{"formula": "BaCaOS", "sg": "No. 186", "xc": "BEEF-vdW", "volume per atom [Å^3/atom]": 26.7}
{"formula": "α-PtO2", "sg": "P-3m1", "xc": "r²SCAN+D3(BJ)", "calculated electronic band gap [eV]": 1.69, "lab value": "PtO2 (P-3m1): band gap = 1.3 eV (film, optical)"}
{"formula": "Sc3ZnO", "sg": "No. 176", "xc": "LDA", "electronic density of states near the Fermi level (within about 0.2 eV) [states/eV per atom]": 1.043}
{"formula": "cadmium silicon diphosphide", "sg": "No. 122", "xc": "BEEF-vdW", "calculated lowest direct band-gap energy E_dir [eV]": 1.579, "lab value": "smallest direct gap = 2.65 eV (298 K)"}
{"formula": "In2AlGaAs2Sb2", "sg": "No. 6", "xc": "r²SCAN", "unit-cell edge length a [Å]": 6.115, "lattice parameter b [Å]": 4.322, "length of lattice vector c [Å]": 8.672, "ρ_calc [g/cm3]": 5.215, "avg. NN distance r_NN [Å]": 2.578, "conventional-cell β [degrees]": 90.00}
{"formula": "Sc2Au3In2", "sg": "R-3m", "case": "on the lattice of Sc2Rh3In2", "xc": "PBEsol", "ρ_ab (phonon-limited, 300 K) [uOhm cm]": 88.61, "phonon resistivity ρ_ph parallel to c at T = 300 K [uOhm cm]": 19.85, "electron-phonon coupling strength λ": 0.742, "electron mean free path at 300 K [nm]": 3.600}
{"formula": "LaNi4Si", "sg": "No. 65", "xc": "LDA", "electronic density of states near the Fermi level (within about 0.2 eV) [states/eV per atom]": 0.601}
{"formula": "molybdenum monophosphide", "sg": "No. 194", "xc": "PET-OMAD-S (machine-learned potential)", "enthalpy of formation [eV/atom]": -0.67}
{"formula": "RbBrF2", "sg": "No. 166", "xc": "SevenNet-l3i5 (machine-learned potential)", "remark": "doubtful: it relaxed to a cell whose proportions differ from the given one's by over 8%", "G_VRH [GPa]": 2.36, "VRH Young's modulus [GPa]": 6.70, "C11 [GPa]": 22.03, "C12 [GPa]": 12.33, "C13 [GPa]": 10.95, "C33 [GPa]": 13.90}
{"formula": "GaAl2N3", "sg": "No. 129", "case": "under biaxial strain of -2.4% in the (110) plane", "xc": "DD-RSH-CAM", "calculated lowest direct band-gap energy E_dir [eV]": 4.413, "lab value": "GaAl2N3 (alloy, P63mc): band gap = 4.87 eV (film, optical transmittance and reflectance)"}
{"formula": "Nb2VC3", "sg": "No. 123", "xc": "HSE06", "calculated electronic band gap [eV]": 0.00}
{"formula": "BaSi2", "sg": "P4332", "case": "+1% biaxial strain in the (111) plane", "xc": "r²SCAN", "remark": "without LO-TO splitting", "highest Γ-point phonon frequency [cm^-1]": 345, "lab value": "BaSi2 (orthorhombic, Pnma): highest zone-centre phonon = 486 cm⁻¹ (film, Raman microscopy)"}
{"formula": "Ag3ScIn2Se6", "sg": "No. 12", "xc": "rVV10", "remark": "doubtful: it includes the strain energy of another functional's geometry", "enthalpy of formation [eV/atom]": -0.48}
{"formula": "Na2Li2SnO4", "sg": "No. 12", "xc": "RS-DDH+SOC", "calculated electronic band gap [eV]": 5.31}
{"formula": "α-Sr2VO4", "xc": "r²SCAN", "volume per atom [Å^3/atom]": 13.1, "lab value": "volume = 13.22 Å³/atom (diffraction)"}
{"formula": "RbBeP", "sg": "No. 187", "xc": "r²SCAN", "effective mass of electrons [mₑ]": 0.34}
{"formula": "BaCaLaNbO6", "sg": "Cm", "xc": "PBEsol", "effective mass of electrons [mₑ]": 1.62}
{"formula": "Ni2PbO4", "sg": "No. 227", "xc": "LDA", "net spin moment [μ_B/atom]": 0.39}
{"formula": "ZnPb4S2Te3", "sg": "No. 160", "xc": "HSE12", "calculated lowest direct band-gap energy E_dir [eV]": 1.466}
{"formula": "Hf2W2N3", "sg": "No. 44", "xc": "MACE-MPA-0 (machine-learned potential)", "bulk modulus B [GPa]": 261}
{"formula": "Cd2HgSTe2", "sg": "No. 44", "xc": "MACE-MPA-0 (machine-learned potential)", "enthalpy of formation [eV/atom]": -0.38}
{"formula": "AgNi2VS4", "sg": "P-42m", "xc": "optB86b-vdW", "net spin moment [μ_B/atom]": 0.21}
{"formula": "Y3Mg2In", "sg": "P4/mmm", "xc": "r²SCAN+SOC", "volume per atom [Å^3/atom]": 27.2}
{"formula": "Zr6MoSn", "sg": "No. 200", "xc": "PBEsol", "enthalpy of formation [eV/atom]": -0.15}